## ZrTiSi [I4/mmm]
PBEsol results
mean atomic volume: 17.1 Å³ per atom

## LaAuSe<sub>2</sub> [C2/m], under biaxial strain of -2% in the (001) plane
r2SCAN results
mean atomic volume: 29.9 Å³ per atom

## Y<sub>3</sub>C<sub>2</sub> [R-3m]
BEEF-vdW results
mean atomic volume: 21.3 Å³ per atom

## Rb<sub>2</sub>Cu<sub>2</sub>SSe [Amm2]
MACE-MPA-0+D3(BJ) (machine-learned potential) results
mean atomic volume: 30.4 Å³ per atom

## RhPt<sub>2</sub>Sn [P4/mmm], under uniaxial strain of -1.2% in the [110] direction
PBEsol results
mean atomic volume: 15.5 Å³ per atom

## zinc-blende mercury sulfide, under biaxial strain of +2% in the (001) plane
WC results
mean atomic volume: 25.2 Å³ per atom
observed: unstrained HgS (F-43m): volume 25.05 Å³/atom (diffraction)

## In<sub>5</sub>AlN<sub>6</sub> [P-4m2]
PET-OMat-S (machine-learned potential) results
mean atomic volume: 15.0 Å³ per atom

## CaAuSi [P-6m2]
r2SCAN results
mean atomic volume: 21.4 Å³ per atom

## La<sub>2</sub>PdCuGe<sub>2</sub> [P-6m2], under uniaxial strain of +0.8% in the [1-100] direction
SevenNet-0 (machine-learned potential) results
mean atomic volume: 22.7 Å³ per atom

## W2Nb4C5Si [P3m1]
PBEsol results
mean atomic volume: 11.7 Å³ per atom

## Ca<sub>2</sub>Au [Cmce], under uniaxial strain of -0.5% in the [100] direction
HISS results
mean atomic volume: 35.0 Å³ per atom

## Al<sub>3</sub>Y<sub>2</sub>GaN<sub>6</sub> [P-6m2]
PBEsol results
mean atomic volume: 12.7 Å³ per atom

## Nb<sub>3</sub>TiMo<sub>4</sub> [P4/mmm]
HSE06 results
mean atomic volume: 16.2 Å³ per atom

## BaCa2I4Br2 [C2]
r2SCAN results
mean atomic volume: 42.9 Å³ per atom

## TaVIr<sub>2</sub>O<sub>8</sub> [Immm]
PET-OMat-S (machine-learned potential) results
mean atomic volume: 11.3 Å³ per atom

## CaPtAs<sub>2</sub>O<sub>8</sub> [C2/m], under biaxial strain of +1% in the (001) plane
PBEsol results
mean atomic volume: 13.1 Å³ per atom

## AsGa<sub>3</sub>N<sub>4</sub> [R3m]
PBEsol results
mean atomic volume: 12.4 Å³ per atom

## B<sub>3</sub>P<sub>2</sub>Sb [P3m1], under biaxial strain of -1.5% in the (0001) plane
PBEsol results
mean atomic volume: 13.2 Å³ per atom

## Ti<sub>4</sub>Co<sub>2</sub>Al<sub>5</sub>Ga [I4/mmm]
r2SCAN results
mean atomic volume: 14.4 Å³ per atom

## TaCu2In [Fm-3m], +2% biaxial strain in the (110) plane
PET-OMat-S (machine-learned potential) results
mean atomic volume: 16.0 Å³ per atom

## Zr<sub>5</sub>Mo [C2/m], under biaxial strain of +1.2% in the (001) plane
HSE06 results
mean atomic volume: 22.2 Å³ per atom

## Sc<sub>2</sub>InAlN<sub>4</sub> [P4mm]
PBEsol results
mean atomic volume: 10.9 Å³ per atom

## Zn<sub>8</sub>PdPt [P4/m]
r²SCAN+SOC results
mean atomic volume: 13.9 Å³ per atom

## Cd<sub>5</sub>S<sub>3</sub>Se<sub>2</sub> [I-4m2], under uniaxial strain of +2% in the [001] direction
SevenNet-l3i5 (machine-learned potential) results
mean atomic volume: 27.7 Å³ per atom